[PET-MAD-S 1.6 (machine-learned potential)] Hg4MgS5 in R3m: volume per atom = 25 Å³ per atom
[rVV10] 2H-tungsten diselenide in P6_3/mmc: lattice thermal conductivity (κxx + κyy + κzz)/3 at room temperature = 30.92 W m⁻¹ K⁻¹, κL perpendicular to c at room temperature = 44.99 W m⁻¹ K⁻¹, mean phonon thermal conductivity κph at room temperature, excluding phonon-isotope scattering = 33.05 W m⁻¹ K⁻¹ [expt.: thermal conductivity 40 W/(m K) (in the basal plane, 295 K, time-domain thermoreflectance)]
[r²SCAN+D3(BJ)] Li10N3Br in P-6m2, +2% equibiaxial strain in (0001): calculated bandgap = 1.9 eV
[HSE] La-Mg compound LaMg in Imma: N(E) within ~0.2 eV of EF = 0.682 states/eV per atom, ⟨vF⟩ = 4.118 10⁵ m/s
[v2-sregTM] NaAgYInI6 in R3, +2% biaxial strain in the (0001) plane, other dimensions held: calculated minimum vertical band gap = 2.686 eV
[GGA-PBEsol] Zn5S2Se3 in R3m (remark: without LO-TO splitting): top zone-centre optical mode = 327 cm-1
[HSE] GaAsS4 in I-4: calculated bandgap = 2.9 eV
[r²SCAN] silver beryllium arsenide AgBeAs in P6_3/mmc: formation energy from the elements = 0.0 eV/atom